Computed values

Calculations on a 2D slab of ZrSe2 (space group No. 186) (3 layers) with TASK (remark: doubtful) yield an ionization energy of 6.07 eV. When ZrSe2 (P-3m1) is measured, the ionisation energy is 6.12 eV (single crystal, (001) face, photoemission).

Calculations on Ti2VTa3Ge3 (space group No. 38) with optPBE-vdW yield a near-Fermi-level density of states (DOS, window half-width ≈ 0.4 eV) of 0.842 states/eV per atom and an E_mix (ref. TiTaGe and VTaGe, both P-62m) of 15.54 meV per atom.

With hybrid DFT (HSE06), we obtain for CaZnGa3 (space group No. 119) (remark: doubtful: it includes the strain energy of another functional's geometry) a formation energy per atom of -0.39 eV per atom.

With DD-r2SCANH, we obtain for a chlorine atom occupying an iodine lattice site (ClI) in Ba4N2HI (space group No. 166) (1 in 4) a computed largest Eg near the Fermi energy of 2.374 eV and a computed occupied-unoccupied gap of 2.374 eV.

Calculations on a sheet of BiIn3Sb2Te9 (space group Cm) (1 layer) with r2SCAN+D3(BJ) (remark: doubtful) yield a CBM depth below vacuum of 4.83 eV.

With DFT (r2SCAN), we obtain for a neutral F vacancy (4-fold site) in KLi2F3 (space group I4/mmm) (54-atom cell) a computed largest Eg near the Fermi energy of 5.888 eV and a computed occupied-unoccupied gap of 1.456 eV.

Calculations on a (001)-oriented UMoC2 surface (space group No. 62) (11.0 Å film) with DFT (r2SCAN) yield an average nearest-neighbor distance of 2.134 angstrom, a separation of the film's two opposite outermost atomic planes of 10.30 angstrom and a shortest interatomic distance of 1.972 angstrom.

Calculations on Mg2Zr2PdPt3 (space group No. 44) with BEEF-vdW yield a formation energy per atom of -0.84 eV per atom.

Calculations on the (010) surface of AgF2 (space group Pbcn) (5.3 Å film) with DFT (r2SCAN) yield an average nearest-neighbor distance of 2.070 angstrom, a separation of the film's two opposite outermost atomic planes of 3.442 angstrom and a shortest interatomic distance of 1.997 angstrom.

Calculations on neutral boron in an interstitial position (B_i) in LaYSbO2 (space group No. 107) (25-atom cell, from the pure elements) with SevenNet-l3i5 (machine-learned potential) yield a ΔEf of 1.19 eV.

With vdW-DF2, we obtain for Rh substituting for Ge in α-GeTe (space group R3m) (1 in 16) (remark: doubtful: it includes the strain energy of another functional's geometry) a ΔE_sub of 1.87 eV.

With MEAM (force field), we obtain for a (10-10)-oriented Pt5Al surface (space group No. 189) (8.3 Å film) a surface energy σ of 2.18 J/m².